Compound & Space group & System & Method & Remark & Result & experiment \\
\hline
tetragonal Fe$_{5}$Pd$_{7}$ & No. 123 & (001)-oriented surface & DFT (r2SCAN) & - & surface formation energy 1.72 J m⁻² & - \\
cubic LuRh$_{3}$C & No. 221 & (110)-oriented surface & DFT (r2SCAN) & - & surface formation energy 2.11 J m⁻² & - \\
hexagonal BaPd$_{3}$In$_{2}$ & No. 191 & neutral palladium vacancy (V$_{\mathrm{Pd}}$) & r²SCAN with the RPA's correction & - & palladium vacancy energy E$_{vac}$ with the random-phase approximation (RPA) correction 1.59 eV & - \\
triclinic Ag$_{2}$CuAsO$_{4}$ & No. 1 & - & DFT (r2SCAN) & - & heat of formation -0.76 eV atom⁻¹ & - \\
PrSmSi & I4/mmm & - & r²SCAN+rVV10 & - & density 6.42 g cm⁻³; D(E$_{F}$) 0.652 per eV per atom & - \\
BaNi2Cu3 & Cmcm & (100) surface, no spin & RPBE & - & work function 2.58 eV & - \\
orthorhombic iron cobaltite & No. 74 & - & hybrid DFT (HSE06) & - & largest local moment 4.02 Bohr magnetons; volume magnetization μ$_{0M}$ 0.33 T; energy of the lowest non-ferromagnetic order relative to the ferromagnetic state -76 meV per magnetic atom & Co2FeO4 (spinel, Fd-3m): saturation moment per atom = 0.14 μB (0 K) \\
MgZnSi2As4 & I-4 & Rh on Si's site & r²SCAN, against HSE06's band edges & - & donor ionization energy 1.16 eV; E$_{A}$ − E$_{V}$ 1.07 eV; depth of the defect's deepest level from the nearer band edge 0.75 eV & - \\
C54 TiGe2 & Fddd & - & DFT (r2SCAN) & - & net spin moment 0.00 μB/atom & - \\
orthorhombic CuCdVO$_{4}$ & No. 63 & - & r²SCAN+rVV10 & - & volume 12.3 A^3/atom & volume = 12.72 Å³/atom (diffraction) \\
monoclinic Cu$_{2}$GeO$_{3}$ & No. 9 & gallium at an interstitial site (Ga$_{\mathrm{i}}$) & a hydrogen-like model (on r²SCAN's band mass) & a hydrogen-like estimate & donor ionization energy 0.09 eV; depth of the defect's deepest level from the nearer band edge 0.09 eV & - \\
orthorhombic Na$_{2}$SnBi & No. 57 & - & r²SCAN+rVV10 & - & heat of formation -0.34 eV atom⁻¹ & - \\
rhombohedral TaNb$_{2}$Be$_{9}$ & No. 166 & (11$\bar{2}$6)-oriented surface & DFT (r2SCAN) & - & surface formation energy 2.88 J m⁻² & - \\
monoclinic Sr$_{2}$BiRuO$_{6}$ & No. 12 & - & r²SCAN+rVV10 & - & density 6.82 g cm⁻³; ΔE vs. competing phases 29 meV atom⁻¹; atomization energy per atom 5.11 eV atom⁻¹ & - \\
KMgSb & P4/nmm & - & the study of doping limits (r²SCAN, against HSE06's band edges) & - & E$_{CBM}$ − E$_{pin}$ for n-type doping -0.12 eV; E$_{pin}$(p-type) − E$_{VBM}$ -0.59 eV; min(n-type doping limit below CBM, p-type doping limit above VBM) -0.59 eV & - \\
tetragonal ScTe$_{4}$ & No. 124 & - & r²SCAN+rVV10 & - & K$_{0}$ 30 GPa & - \\
monoclinic Pt$_{5}$B$_{2}$ & No. 15 & (11$\bar{1}$)-oriented surface & r²SCAN+rVV10 & - & surface formation energy 1.84 J m⁻² & - \\
tetragonal CaPd$_{4}$Sb$_{2}$ & No. 136 & - & DFT (r2SCAN) & - & shear modulus μ 31 GPa; elastic modulus (E) 86 GPa & - \\
tetragonal NbGeSb & No. 129 & temperature: 1200 & PET-MAD corrected by r²SCAN & - & maximum minus minimum axial CTE (300–1200 K, MD with a DFT-corrected MLIP) 0.2 ppm/K & - \\
orthorhombic Sc$_{7}$Ni$_{2}$Te$_{2}$ & No. 44 & - & r²SCAN+rVV10 & - & volume 21.3 A^3/atom & - \\
trigonal SrSiTeO$_{6}$ & No. 149 & - & derived from HSE06, and from the study of self-trapping (r²SCAN, with the carrier's self-interaction removed), with any spin-orbit correction & - & theoretical band gap (including any spin-orbit correction) minus the self-trapped electron level depth 3.34 eV & - \\
cubic AuBi$_{2}$ & No. 205 & (100)-oriented surface & DFT (r2SCAN) & - & work function 4.00 eV & - \\
BiIn28Ga3O48 & P-1 & - & DFT (r2SCAN) & - & shear modulus μ 65 GPa; elastic modulus (E) 173 GPa & - \\
tetragonal BaAg$_{2}$Ge$_{2}$ & No. 139 & (103)-oriented surface & DFT (r2SCAN) & - & surface formation energy 0.72 J m⁻² & - \\
tetragonal MnGaAl$_{2}$ & No. 139 & - & DFT (r2SCAN) & - & surface energy for the energetically favored orientation and termination 0.87 J m⁻²; work function of the most stable termination of the lowest-energy surface 4.26 eV & - \\
tetragonal KCuO & No. 139 & - & hybrid DFT (HSE06) & - & net spin moment 0.00 μB/atom & - \\
rhombohedral Rh$_{3}$Te$_{8}$ & No. 148 & - & r²SCAN+rVV10 & - & heat of formation -0.41 eV atom⁻¹ & - \\
elpasolite Rb$_{2}$NaYF$_{6}$ & No. 225 & - & DFT (r2SCAN) & - & net spin moment 0.00 μB/atom & - \\
rhombohedral Ca$_{3}$ZnMnO$_{6}$ & No. 167 & - & hybrid DFT (HSE06) & - & bulk modulus calculated with the HSE06 hybrid functional 134 GPa; shear modulus (HSE06) 75 GPa; HSE06 Young's modulus 190 GPa & - \\
monoclinic Ti$_{2}$VO$_{4}$ & No. 12 & double counting: following, kelvin: 600 & r²SCAN+DMFT at 600 K & - & smaller of the magnetic-ion shares of the valence and conduction band edge states in DMFT, taken as 0 when no gap exists or a wide band sets it 0.00 % & - \\
Ir2TaGa & P4/mmm & - & DFT (r2SCAN) & - & K$_{0}$ 274 GPa & - \\
rhombohedral Zr$_{2}$BS & No. 166 & - & r²SCAN+rVV10 & - & density 5.72 g cm⁻³; ΔE vs. competing phases 23 meV atom⁻¹; atomization energy per atom 6.72 eV atom⁻¹; D(E$_{F}$) 0.31 per eV per atom & - \\